GW (G0W0@r2SCAN) gives a neutral Te monovacancy in Pb5SSe2Te2 (space group C2/m) (30-atom supercell) (remark: doubtful) a computed largest Eg near the Fermi energy of 0.437 eV.
PBEsol+D3(BJ) gives AlAs6Ga7P2 (space group R3m) a computed largest Eg near the Fermi energy of 0.808 eV and a computed energy gap between occupied and unoccupied states of 0.808 eV.
DFT (PBEsol) predicts that a substitutional La impurity at the Y site (site 1 of 4) in InN8ScY6 (space group P2/m) (1-in-12 replacement) has a computed largest Eg near the Fermi energy of 0.439 eV and a computed energy gap between occupied and unoccupied states of 0.439 eV.
hybrid DFT (HSE06) gives K4NbO12Ta3 (space group Im-3m) a computed largest Eg near the Fermi energy of 3.294 eV and a computed energy gap between occupied and unoccupied states of 3.294 eV.
HISS gives a neutral In monovacancy (next to 1 Ga, 1 S and 2 Se) in GaIn3S2Se2 (space group Cm) (24-atom supercell) a computed largest Eg near the Fermi energy of 1.599 eV, a computed energy gap between occupied and unoccupied states of 0.310 eV, a net μ_spin per cell of 1 Bohr magnetons and a maximum site-projected spin moment of 0.447 Bohr magnetons.
DD-PBE0 gives Ge substituting for C (site 3 of 3) in 6H-SiC (space group P63mc) (1 in 24) a computed largest Eg near the Fermi energy of 1.141 eV and a computed energy gap between occupied and unoccupied states of 1.141 eV. In experiments on undoped SiC (α (mainly 6H), P63mc), the band gap is 2.86 eV (298 K).
hybrid DFT (HSE06) gives a neutral Te monovacancy (next to 6 Ge) in Ge2SSn2Te3 (space group R3m) (32-atom supercell) a computed largest Eg near the Fermi energy of 0.655 eV and a computed energy gap between occupied and unoccupied states of 0.655 eV.
r2SCAN+D3(BJ)-ATM predicts that a substitutional S impurity at the Te site in AuSbTe (space group C2/c) (1-in-12 replacement) has a computed largest Eg near the Fermi energy of 0.603 eV and a computed energy gap between occupied and unoccupied states of 0.603 eV.
mBJ gives a substitutional Cd impurity at the Si site in hafnium silicate (space group I41/amd) (1-in-6 replacement) a computed largest Eg near the Fermi energy of 3.296 eV and a computed energy gap between occupied and unoccupied states of 2.621 eV. In experiments on undoped HfSiO4 (amorphous), the band gap is 6.0 eV.
DD-RSH-CAM predicts that a neutral Hf monovacancy in Hf3S5Te (space group P31m) (54-atom supercell) (remark: doubtful: the cell, or its vacuum, may be too small for this result) has a computed largest Eg near the Fermi energy of 0.982 eV, a net μ_spin per cell of 2 Bohr magnetons and a maximum site-projected spin moment of 0.734 Bohr magnetons.
hybrid DFT (HSE06) gives wurtz-stannite Cu2MgS4Si a computed largest Eg near the Fermi energy of 3.094 eV and a computed energy gap between occupied and unoccupied states of 3.094 eV. Measurements on it find a band gap of 3.2 eV (orthorhombic).
HSEsol gives AuGa5Te8 (space group C2) a computed largest Eg near the Fermi energy of 0.542 eV and a computed energy gap between occupied and unoccupied states of 0.542 eV.
DFT (r2SCAN) predicts that a substitutional Rh impurity at the Cu site in delafossite CuO2Sc (space group R-3m) (1-in-13 replacement) (remark: doubtful) has a computed largest Eg near the Fermi energy of 1.530 eV and a computed energy gap between occupied and unoccupied states of 0.285 eV. As measured, undoped CuO2Sc (3-layer polytype, R-3m) has an optical gap of 3.88 eV (powder, UV-vis absorption spectra).
hybrid DFT (HSE06) predicts that a substitutional Na impurity at the Ga site in zinc blende gallium phosphide (12.5% Na doping) has a computed largest Eg near the Fermi energy of 1.797 eV and a computed energy gap between occupied and unoccupied states of 1.797 eV. Experimentally, undoped GaP (sphalerite, F-43m) has a band gap of 2.24 eV (298 K).
HSE06+D3 gives a substitutional Sb impurity at the Bi site (4-fold site) in Bi2OS2 (space group P4/nmm) (12.5% Sb doping) (remark: doubtful: differences from other cells or methods may come from unequal k-meshes, smearings or other settings) a computed largest Eg near the Fermi energy of 1.344 eV and a computed energy gap between occupied and unoccupied states of 1.344 eV. Experimentally, Bi2OS2 (P4/nmm) has an optical gap of 0.99 eV (from a Tauc plot that assumes a direct transition, at an unstated temperature, by diffuse reflectance, on a powder).
DFT-LDA gives Cs4HgP2 (space group R-3m) a computed largest Eg near the Fermi energy of 0.577 eV and a computed energy gap between occupied and unoccupied states of 0.577 eV.